SiGe (Cm), (010) surface, 4.0 Å film, hydrogen-capped
functional: HSEsol
electron affinity: 2.77 eV

WSTe, free-standing 2D crystal
functional: GGA-PBE
remark: doubtful
electron affinity: 4.45 eV

2H-WSSe (P63mc), sheet, 2 layers
functional: r2SCAN+rVV10
remark: doubtful
electron affinity: 3.47 eV

BaNCSCl (P21/m), (010) surface, 9.1 Å film
functional: RPBE
electron affinity: 1.56 eV

InAl2GaAs3Sb (Cm), (0 1 0) face, 10.4 Å thick
functional: GGA-PBEsol
electron affinity: 4.33 eV

Cs2O (R-3m), (11-20) face, 8.5 Å thick
functional: r²SCAN
electron affinity: 1.05 eV
measured: Cs2O (R-3m): electron affinity = 0.6 eV (approximate)

Sn4GeS3Te2 (R3m), (0 1 0) face, 8.3 Å thick
functional: GGA-PBEsol
electron affinity: 3.83 eV

Mg5S4Te (I-4m2), (1 0 0) face, 8.3 Å thick
functional: HSE
electron affinity: 2.92 eV

Bi2Se2Te, free-standing 2D crystal
functional: optB86b-vdW
electron affinity: 5.04 eV

wurtzite GaAs (P63mc), (11-20) surface, 6.1 Å film
functional: HSE06@PBE
electron affinity: 4.20 eV
measured: GaAs (cubic, F-43m): electron affinity = 4.07 eV

γ-LiAlO2, (0 0 1) face, 4.7 Å thick
functional: GGA-PBEsol
electron affinity: 2.60 eV

In2CS (R3m), (11-20) face, 7.7 Å thick
functional: r²SCAN
electron affinity: 4.26 eV

Sn4S7Se (Cm), free-standing 2D crystal, 1-layer slab
functional: PBE+D3(BJ)
remark: doubtful
electron affinity: 5.26 eV

orthorhombic GeS, free-standing 2D crystal, 2-layer
functional: DFT-LDA
electron affinity: 3.90 eV
measured: GeS (Pnma): electron affinity = 4.11 eV (photoemission ionisation energy minus band gap)

quartz-type GeO2, (0001) face, 11.5 Å thick
functional: r²SCAN
electron affinity: 4.86 eV

Ga2AlSbAs2 (Imm2), (010) surface, 8.3 Å film
functional: GGA-PBEsol
electron affinity: 4.10 eV

ilmenite CdSnO3 (R-3), (0001) face, 10.0 Å thick
functional: GGA-PBEsol
electron affinity: 4.79 eV

SnSe2 (I-42d), (1 1 0) face, 8.9 Å thick
functional: GGA-PBE
electron affinity: 4.85 eV
measured: SnSe2 (P-3m1): electron affinity = 5.18 eV (n-type)

4H-GaSe, free-standing 2D crystal, 3-layer
functional: HSE06@PBE
electron affinity: 3.74 eV
measured: GaSe (phase not stated): electron affinity = 3.35 eV

PbCdS2 (Pmn21), (1 0 0) face, 5.8 Å thick
functional: DFT-LDA
electron affinity: 4.56 eV

BiSbSeTe2 (C2/m), free-standing 2D crystal, 3-layer
functional: r²SCAN
electron affinity: 4.46 eV

SiO2 (Cc), (0 1 0) face, 8.8 Å thick
functional: HSE06@PBE
electron affinity: 4.41 eV
measured: SiO2 (amorphous): electron affinity = 0.9 eV (298 K)

diamond-cubic Ge (Fd-3m), (001) surface, 7.2 Å film, hydrogen-capped
functional: r²SCAN
electron affinity: 3.22 eV

fluorite CdF2, (1 1 0) face, 9.7 Å thick
functional: HSE06@PBE
electron affinity: 4.29 eV
measured: CdF2 (fluorite, Fm-3m): electron affinity = 4 eV (single crystal, photoemission yield)